Computed values

MgZnO₂ (space group Pmmn), at 8 GPa / TASK / calculated lowest direct bandgap: 5.038 eV [experiment: MgZnO2 (alloy, P63mc): band gap 4.5 eV (film)]
Ag2Ga2SeSTe2 (space group C2) / HSE06 / mean atomic volume: 27.0 Å³/atom
Ag2SiSe3 (space group P21/c) / PET-OMat-S (machine-learned potential) (remark: without LO-TO splitting) / highest Γ-point phonon frequency: 438 cm⁻¹
CuAlSnSe₄ (space group I4̄), +1% biaxial strain in the (001) plane / DD-RSH-CAM / calculated lowest direct bandgap: 2.191 eV
Cs₄SeTe (space group P4/mmm) / DD-r²SCANH / calculated energy band gap: 3.46 eV
vacancy-ordered double perovskite Rb2PbCl6 (space group Fm-3m), on the lattice of Rb2PoCl6 / r²SCAN (remark: without LO-TO splitting) / highest Γ-point phonon frequency: 274 cm⁻¹
cadmium germanium phosphide chalcopyrite, -1.5% uniaxial strain along [001] / HSE06 / mean atomic volume: 22.4 Å³/atom [experiment: unstrained CdGeP2 (I-42d): volume 22.15 Å³/atom (diffraction)]
IrAg₇ (space group Fm3̄m) / HSE06 / lowest zone-center optical phonon frequency (negative if imaginary): 75.25 cm⁻¹
IrSn₂ (space group Fm3̄m) / LDA / calculated energy band gap: 0.00 eV [experiment: band gap 0 eV (a metal, no gap)]
blue gold (AuIn₂) / OFR2 / density of states N(E) averaged over approximately EF ± 0.4 eV: 0.337 states/eV per atom
Ti₄Pt₄PbSi₃ (space group I4̄2m) / OFR2 / calculated lowest direct bandgap: 1.035 eV
ScZrRh₂ (space group P4/mmm) / r²SCAN+rVV10 / mean atomic volume: 17.1 Å³/atom
Ca4SSe3 (space group Cmmm), -3.6% biaxial strain in the (001) plane / r²SCAN+D4 / calculated lowest direct bandgap: 2.248 eV
Ga₄AlP₂As₃ (space group R3m), -1.5% biaxial strain in the (0001) plane / SevenNet-l3i5 (machine-learned potential) (remark: without LO-TO splitting) / highest Γ-point phonon frequency: 401 cm⁻¹
hexagonal mercuric oxide / r²SCAN / lowest zone-center optical phonon frequency (negative if imaginary): 37.55 cm⁻¹ / mean high-frequency relative permittivity: 5.361 / orientation-averaged phonon thermal conductivity at room temperature: 1.478 W/(m·K) / phonon thermal conductivity κph in the plane normal to c at room temperature: 1.046 W/(m·K) / c-axis lattice thermal conductivity at room temperature: 2.341 W/(m·K) / average lattice thermal conductivity of the isotopically pure crystal at room temperature: 1.483 W/(m·K)
VTe2 (space group P-6m2) / HSE06 / calculated energy band gap: 0.53 eV
Ba2LaSbO6 (space group Fm-3m), on the lattice of Ba2YSbO6 / LDA (VWN) / calculated energy band gap: 4.46 eV
In3SbS3 (space group Cm) / PBEsol (remark: without LO-TO splitting) / highest Γ-point phonon frequency: 334 cm⁻¹
ZrAgSn (space group P63mc) / r²SCAN / electrical resistivity at 300 K: 54.6 μΩ-cm
Hg₂ZnSeTe₂ (space group Cm) / r²SCAN (remark: without LO-TO splitting) / highest Γ-point phonon frequency: 204 cm⁻¹
Y₂Ir₂Zn (space group Immm) / PET-MAD-S 1.6 (machine-learned potential) / VRH shear modulus G: 40.64 GPa / polycrystalline Young's modulus (Hill): 109.3 GPa / ν_VRH: 0.344 / longitudinal wave velocity of the polycrystalline aggregate: 4.048 km s⁻¹ / transverse elastic wave velocity in the polycrystal: 1.972 km s⁻¹ / elastic-constant Debye temperature TD: 243.2 K
BeZnSnPbBi₄ (space group I4̄) / r²SCAN / mean atomic volume: 33.4 Å³/atom
TiZrCGe (space group P6̄m2) / r²SCAN / mean atomic volume: 14.9 Å³/atom
Au₄Sn (space group I4̄2m) / vdW-DF3-opt1 / mean atomic volume: 21.5 Å³/atom
dicopper tin trisulfide (space group Cc), at 3 GPa / HSE06 / calculated lowest direct bandgap: 0.852 eV
AsSeCl (space group P2₁/m) / HSE06+D3(BJ) / mean atomic volume: 23.6 Å³/atom
KCd₂InSe₄ (space group I4̄2m) / r²SCAN+D3(BJ)-ATM (remark: doubtful: it relaxed to a cell whose proportions differ from the given one's by over 8%) / lowest zone-center optical phonon frequency (negative if imaginary): 41.50 cm⁻¹ / mean high-frequency relative permittivity: 6.258 / static refractive index n(0) averaged over directions: 2.502
AuAlS₂ (space group Pccm) / rVV10 / bulk modulus B0: 29 GPa
BaAs₂ (space group P2₁/m), on the lattice of CaAs2 / HSE06 / density of states N(E) averaged over approximately EF ± 0.2 eV: 0.071 states/eV per atom
Sr2PdAl2Ga (space group P-6m2) / BLYP / mean atomic volume: 27.8 Å³/atom
AlB2-type calcium disilicide / AM05 / density of states N(E) averaged over approximately EF ± 0.4 eV: 0.489 states/eV per atom
Pb₂HfTiO₆ (space group R3) / PBEsol (remark: without LO-TO splitting) / highest Γ-point phonon frequency: 662 cm⁻¹